## SrCaTiGeO6 (R3)
r²SCAN results
average volume per atom: 11.1 Å³ per atom

## tetragonal BaAgTeF (P4/nmm, tetragonal)
r²SCAN+rVV10 results
average volume per atom: 24.5 Å³ per atom

## tetragonal Ru₂AlSi (P4/mmm, tetragonal)
r²SCAN results
average volume per atom: 12.7 Å³ per atom

## cubic double perovskite Ba₂CaMoO₆
r²SCAN results
average volume per atom: 14.8 Å³ per atom
lab value: volume 14.71 Å³/atom (diffraction)

## monoclinic Cr₅S₈ (C2/m, monoclinic)
r²SCAN results
average volume per atom: 19.7 Å³ per atom

## tetragonal LiCuNi₈Co₈Ga₆O₃₂ (P4̄m2, tetragonal)
r²SCAN results
average volume per atom: 9.5 Å³ per atom

## Rb2Ga7Te (Cmce)
r²SCAN+rVV10 results
average volume per atom: 28.0 Å³ per atom

## YAg4Sn3Te8 (R-3m)
r²SCAN results
average volume per atom: 28.3 Å³ per atom

## tetragonal Zr₁₅Ag₂Hg₂Sb (P4₂/m, tetragonal)
r²SCAN+rVV10 results
average volume per atom: 21.4 Å³ per atom

## monoclinic ScIn₅Al₆O₁₈ (Cm, monoclinic)
r²SCAN results
average volume per atom: 11.7 Å³ per atom

## monoclinic RbZnHTe (P2₁/m, monoclinic)
r²SCAN results
average volume per atom: 30.6 Å³ per atom

## PbFCl-type BiOBr
r²SCAN+rVV10 results
average volume per atom: 20.9 Å³ per atom
lab value: volume 20.64 Å³/atom (diffraction)

## tetragonal CaY₄Sb₄Te (I4/mmm, tetragonal)
PBEsol results
average volume per atom: 29.0 Å³ per atom

## NiIr3Pt3Au3 (R-3m)
r²SCAN results
average volume per atom: 15.2 Å³ per atom

## Be8Hg2Po7Te3 (P1)
r²SCAN results
average volume per atom: 26.6 Å³ per atom

## PbBi2Nb2O9 (Cmc21)
r²SCAN results
average volume per atom: 14.1 Å³ per atom
lab value: volume 13.78 Å³/atom (diffraction)